Calculated properties

formula & symmetry & experiment & method & result \\
\hline
SrCaAl₄Te₈ & P422, #89 & - & HSE & calculated least direct gap 2.07 eV \\
RbTaMoSe₄ & Pmm2, #25 & - & HSE & calculated least direct gap 1.56 eV; calculated band gap with spin-orbit coupling 1.35 eV \\
Li2MgSnSe4 & Pmn21 & band gap 2.62 eV (orthorhombic diamond-like, powder, 300 K, UV-vis-NIR diffuse reflectance) & HSE & calculated least direct gap 2.65 eV; calculated band gap with spin-orbit coupling 2.53 eV \\
NaSrAlH₂F₄ & P321, #150 & - & HSE & calculated least direct gap 4.92 eV; calculated band gap with spin-orbit coupling 4.86 eV \\
Rb3Mg4Au3Sb2O12 & C2/m & - & HSE & calculated least direct gap 2.13 eV \\
CuAu-ordered CuAlS₂ & - & CuAlS2 (I-42d): band gap 3.49 eV (300 K, optical) & HSE & calculated least direct gap 2.76 eV \\
ordered In₀.₇₅Ga₀.₂₅N & P6₃mc, #186 & - & HSE06+D3 & calculated least direct gap 1.25 eV; calculated band gap with spin-orbit coupling 1.25 eV; density 6.98 g/cm³; energy above competing phases 28 meV/atom \\
Cu2CdO4 & I41/a & - & HSE & calculated least direct gap 1.76 eV; calculated band gap with spin-orbit coupling 1.76 eV \\
Li₂V₂Mo₃S₁₀ & Cmcm, #63 & - & HSE & calculated least direct gap 1.54 eV \\
Ti₂W₈Se₁₃S₁₆ & P1̄, #2 & - & HSE & calculated least direct gap 1.21 eV \\
Ba₂Sr₆Hf₂Sn₂O₁₄SeS & C2, #5 & - & HSE & calculated least direct gap 4.15 eV \\
NaBr & F4̄3m, #216 & NaBr (Fm-3m): band gap 7.1 eV & HSE & calculated least direct gap 5.44 eV \\
SnSe₂ & I4₁/acd, #142 & SnSe2 (CdI2 type, P-3m1): smallest direct gap 1.62 eV (single crystal, 300 K, forbidden direct transitions, optical absorption edge) & HSE & calculated least direct gap 1.75 eV \\
Al₂Te₂Se & Cc, #9 & - & HSE & calculated least direct gap 2.93 eV; calculated band gap with spin-orbit coupling 2.70 eV \\
NaMnW₂O₈ & P1̄, #2 & - & HSE & calculated least direct gap 3.07 eV \\
Hf2O3Se & P4/nmm & - & HSE & calculated least direct gap 2.65 eV \\
BeWO₄ & F4̄3m, #216 & - & HSE & calculated least direct gap 6.62 eV; calculated band gap with spin-orbit coupling 6.27 eV \\
CsCuHfTe₃ & Cmcm, #63 & - & HSE & calculated least direct gap 0.32 eV; calculated band gap with spin-orbit coupling 0.12 eV \\
BeZnAsI & P3m1, #156 & - & HSE & calculated least direct gap 1.35 eV; calculated band gap with spin-orbit coupling 1.24 eV \\
Ca₃CdO₄ & P4/nmm, #129 & - & HSE & calculated least direct gap 2.52 eV; calculated band gap with spin-orbit coupling 2.01 eV \\
orthorhombic CaZrO₃ & Pnma, #62 & - & HSE & calculated least direct gap 5.64 eV \\
BPH & Cm, #8 & - & HSE & calculated least direct gap 2.94 eV \\
SrCuZnGaS₄ & I4̄, #82 & - & HSE & calculated least direct gap 2.74 eV \\
Co2Sn3Te3 & R-3 & - & HSE & calculated least direct gap 1.11 eV \\